Calculated properties

Crystal & Symmetry & System & Method & Remark & Result & measured \\
\hline
monoclinic Mg$_3$PBr$_3$ & Pm & same cell size and shape as Mg$_3$PCl$_3$ & PBEsol & - & static dielectric constant κ 6.6 & - \\
trigonal Al$_3$Ti$_3$Si$_2$C$_4$ & P-3m1 & - & PET-OMat-S (machine-learned potential) & - & c$_{44}$ 26.59 GPa; isotropic Poisson ratio (VRH) 0.332 & - \\
rhombohedral Zn$_4$NiY & R3m & - & r2SCAN & without LO-TO splitting & maximum zone-center phonon frequency (no LO-TO splitting) 275 cm^-1 & - \\
γ-CuBr & - & at 1.5 gigapascals & HSE06 & - & volume per atom 22.8 Å3/atom & CuBr (F-43m) at ambient pressure: volume = 23.03 Å³/atom (diffraction) \\
tetragonal GaAuMg$_2$Sr & I4mm & - & r2SCAN & - & ρ$_{ab}$ (phonon-limited, 300 K) 20.96 μΩ cm; phonon-limited electrical resistivity ρ$_c$ at 300 K 15.30 μΩ cm; electron-phonon coupling constant λ 0.477; electronic MFP λ$_e$ (T = 300 K) 6.746 nm & - \\
Ba2CaV2O8 & R-3m & - & PBEsol & - & c$_{33}$ 182.5 GPa; c$_{44}$ 23.72 GPa; isotropic Poisson ratio (VRH) 0.339; aggregate compressional wave velocity V$_P$ 5.128 km s⁻¹; isotropic aggregate V$_S$ 2.532 km s⁻¹; Debye temperature (elastic) 345.4 K & - \\
trigonal Nb$_2$Li$_2$Se$_3$Te & P3m1 & - & LDA & - & lowest zone-centre optic mode frequency (negative when imaginary) 44.41 cm^-1 & - \\
tetragonal AgAu$_5$ & P4/mmm & - & optPBE-vdW & - & volume per atom 18.2 Å3/atom & - \\